Calculated properties

According to HSE12s, tetragonal Ti$_3$Pd$_5$ (space group P4/mmm) (-1.6% biaxial strain in the (110) plane) has a calculated bandgap of 0.00 eV. According to DFT-HSE06, rhombohedral β-CuCNS (+1% uniaxial strain along [11-20]) has a calculated bandgap of 3.43 eV. Experiment gives unstrained CuCNS (beta, hexagonal (rhombohedral), R3m) a band gap of 3.6 eV (powder, UV-visible absorption). According to DFT (LDA), tetragonal SbAsO$_4$ (space group I4$_1$/a) has a calculated bandgap of 1.90 eV. According to M08-SO, triclinic NS$_2$O (space group P$\bar{1}$) has a calculated bandgap of 5.56 eV.